Simulation summary

## TiZrBa2O6 (P4mm), -2% uniaxial strain along [100]
rigid-ion Morse (force field) results
remark: doubtful; without LO-TO splitting
highest zone-center phonon: 827 cm⁻¹

## HfSe2 (P21/c)
DFT-PBEsol results
computed smallest direct gap: 0.859 eV
measured: HfSe2 (1T, P-3m1): smallest direct gap = 2.02 eV (reflectivity)

## α-GaAsO4 (P3121), -1% biaxial strain in the (0001) plane
DFT-PBE results
volume: 14 Å³ per atom
measured: unstrained GaAsO4 (P3121): volume = 13.63 Å³/atom (293 K, diffraction)

## V6Li2O13 (C2/m)
DFT (r2SCAN) results
largest spin moment on one atom: 1.300 μB

## B2NP (P-6m2), at 3 GPa
r2SCAN+rVV10 results
lattice constant a: 2.897 Å
lattice constant c: 6.687 Å
density: 2.276 g/cm³
mean distance to the nearest neighbour: 1.672 Å
shortest distance from N to its first shell of neighbours: 1.672 Å
longest distance from N to its first shell of neighbours: 1.672 Å

## Al2GaInSb4 (Pm)
DFT (LDA) results
remark: doubtful: the gap is so narrow that the bands may be crossed or inverted
computed smallest direct gap: 0.026 eV

## MoW7 (P-4m2), +1.6% uniaxial strain along [001]
EAM (force field) results
energy relative to the unstrained cell: 5.682 meV/atom
uniaxial stress, positive in tension: 6.815 GPa

## Co2NiAl (P-6m2)
EAM (force field) results
remark: doubtful: it relaxed to a cell whose proportions differ from the given one's by over 8%
lowest optical phonon at the zone centre (negative if imaginary): 87.32 cm⁻¹

## Al7As6Sb (R3m)
DFT-PBEsol results
computed band gap: 0.5 eV

## CoFeBaAs2 (I-4m2), +1.2% biaxial strain in the (100) plane
DFT-PBE results
volume: 20 Å³ per atom

## Ni12FeMn3 (P4/mmm)
MEAM (force field) results
volume: 11 Å³ per atom

## Ir2Mn4O9 (P-3c1)
DFT (r2SCAN) results
magnetic moment: 1.1 μB per atom